DFT results

compound  space group  functional  remark  Debye temperature (elastic) [K]  lab value
nickel monosilicide  Pmmn  DFT (r2SCAN)  -  536.4  NiSi (Pnma): Debye temperature 497 K (single crystal, calorimetric, T^3 term of the low-temperature specific heat)
Sn₄Cu₂Ni  C2/m  DFT (PBEsol)  -  270.7  -
Pb4Si4Ge5C3  Imm2  PET-MAD-S 1.6 (machine-learned potential)  -  240.9  -
MoWTa₃  C2/m  DFT (PBEsol)  -  289.4  -
ScZrGa4  Imm2  DFT (PBEsol)  -  400.2  -
Zn3PbS4  Pm-3m  DFT (PBEsol)  -  332.6  -
In₂Cu₃Pd₄  C2/m  PET-MAD-S 1.6 (machine-learned potential)  -  256.4  -
PtFeTi₂  P4/mmm  DFT (PBEsol)  -  325.8  -
AuRb₂Cs₃Sb₂  R-3m  DFT (PBEsol)  -  113.7  -
HfAgLiBa₂S₅  P-1  PET-OMat-S+D3(BJ) (machine-learned potential)  -  233.1  -
Ba2ZnAl  R3m  DFT (PBEsol)  -  107.8  -
Mn₂Mg₂TeSe₃  Fmm2  DFT (PBEsol)  not the ground state  200.2  -
SnV₂O₆  Cm  MACE-MPA-0 (machine-learned potential)  -  472.1  -
Ir2CuPd  F222  DFT (PBEsol)  -  365.1  -
HgZn₅Ni₈Ge₂  Cmmm  PET-OMat-S (machine-learned potential)  -  256.6  -
Hf₄O  Fdd2  DFT (PBEsol)  -  303.0  -